DFT results

La2TaNbO8 (P2), neutral Ta interstitial, 24-atom cell; r2SCAN meta-GGA; net spin moment of the cell 1 μB; largest spin moment on one atom 0.411 μB
zinc-blende MgSe (F-43m), neutral Se-on-Mg antisite, 32-atom cell; DFT (PBEsol); mean outward shift of the defect site's first shell of neighbours 0.117 Å; largest shift of a host atom 0.174 Å
C2 Si1 Ti1 (11-20) (P3m1), d_slab = 6.4 Å; WC (remark: doubtful: it includes the strain energy of another functional's geometry); surface energy 2.2 J/m²
beta-silicon nitride (0001) (P63/m), d_slab = 5.8 Å; HSE06@PBE; theoretical smallest direct gap 3.752 eV [lab value: bulk Si3N4 (c (cubic), Fd-3m): band gap = 4.8 eV]
GeSiO4 (Cmmm), neutral Ge-on-Si antisite, 48-atom cell, from the pure elements; r2SCAN meta-GGA; formation energy 3.2 eV
m-zirconia, neutral vacant Zr site, 24-atom supercell; DFT-LDA; net spin moment of the cell 4 μB; largest spin moment on one atom 0.823 μB
C3 Ge2 Sn1 (010) (Imm2), hydrogen-terminated film, 5.0 Å thick; DFT (PBE); electron affinity 1.8 eV
O5 Sn2 Zn1 (001) (Cmcm), d_slab = 5.1 Å; revTPSS; electron affinity 5.8 eV
rock-salt tantalum carbide; r2SCAN meta-GGA; density of states within about 0.2 eV of the Fermi level 0.305 states/eV per atom; mean Fermi velocity 9.961 10⁵ m/s
Sc2BC2, (110) film, about 9 Å thick, with Be for the outermost Sc; DFT (PBE); work function 5.5 eV
CdI2-type FeBr2 (P-3m1); rev-vdW-DF2; lattice constant a 3.674 Å; lattice constant c 6.214 Å; density 4.930 g/cm³; mean distance to the nearest neighbour 2.602 Å; mean spacing of the layers 6.214 Å [lab value: a = 3.74, c = 6.17 Å (CdI2 type), density = 4.6 g/cm³]
B2 Na6 S1 Se5 (P1); r2SCAN meta-GGA; mean electron effective mass 1.45 electron masses
HfTa2C3 (I4/mmm), (001) surface, 13.5 Å film; DFT (PBEsol); surface energy 1.9 J/m²
GeLuScTiO6 (R3); RPBE (remark: doubtful); mean electron effective mass 1.78 electron masses
AlN (aluminum nitride), (11-20) slab, d_slab = 7.8 Å; DFT (PBE); surface energy 2.2 J/m²
ordered Zr0.5Ti0.5C (Pmmn); PET-OMAD-S (machine-learned potential); formation energy -0.9 eV per atom
Co1 Fe1 Si4 (R-3m); r2SCAN meta-GGA; density of states within about 0.2 eV of the Fermi level 0.552 states/eV per atom
ordered Si0.5Sn0.5 (P3m1), Bi on the Sn site (site 1 of 3), 1-in-12 replacement; DFT (PBE); substitution energy 1.0 eV
Al4 As6 B1 Ga1 (Cm); rev-vdW-DF2 (remark: doubtful: it includes the strain energy of another functional's geometry); formation energy -0.3 eV per atom
Hg3 Se1 Te4 Zn2 (R3m); Stillinger-Weber (force field); lowest optical phonon at the zone centre (negative if imaginary) 24.45 cm⁻¹
FeB (iron monoboride) (Cmcm), (001) slab, d_slab = 10.3 Å; r2SCAN meta-GGA (remark: doubtful: it includes the strain energy of another functional's geometry); surface energy 3.1 J/m²
HInO2 (Pmn21), (100) surface, 13.3 Å film; PBE+D4; electron affinity 4.9 eV
Ge6 Nb1 Ta2, slab model of the (001) surface, t_film ≈ 14 Å, surface ∥ parent {0001}_hex, Hf replacing the outermost Ta; DFT (PBE); mean distance to the nearest neighbour 2.694 Å; height between the outermost atoms 11.63 Å; distance from a replaced site to the nearest atom of the rest of the film 2.704 Å
Ca2 Cd1 I2 Mg1 N2 (Cmm2), neutral Mg antisite on the Ca site, 32-atom host supercell, chemical potentials taken from the elemental phases; DFT (PBEsol); formation energy 0.8 eV
Ti2Mo2CN (Imm2); PET-OMat-S (machine-learned potential); bulk modulus 184 GPa
wurtzite gallium phosphide (11-20), d_slab = 3.8 Å; optB88-vdW; theoretical smallest direct gap 1.989 eV [lab value: GaP (P63mc): band gap = 2.19 eV (nanostructure, film, 10 K, photoluminescence excitation)]
N1 Ta1 V1 (P4/nmm); DFT (PBEsol); volume 11 Å³ per atom
Sc3InGa2N6 (C2/m); DFT (PBE); density 5.810 g/cm³; mean distance to the nearest neighbour 2.170 Å; lattice constant a 10.06 Å; lattice constant b 4.476 Å; lattice constant c 6.349 Å; β of the conventional cell 108.8 °
Mo1 Ta1 W1 (100) (Fmm2), d_slab = 6.3 Å; DFT-LDA; mean distance to the nearest neighbour 2.574 Å; distance between the film's outermost nuclei 4.763 Å; shortest distance between two atoms 2.531 Å
WMoSi4 (Cmmm); revPBE; density of states within about 0.4 eV of the Fermi level 0.118 states/eV per atom
ordered Ge1.5Si1.5N4 (P-6), Ga on the Ge site, 1-in-6 replacement; DFT (PBE) (remark: doubtful); net spin moment of the cell 0.030 μB; largest spin moment on one atom 0.002 μB
Cd4ZnS3Se2 (Imm2), (100) surface, 4.1 Å film; DFT-LDA; surface energy 0.4 J/m²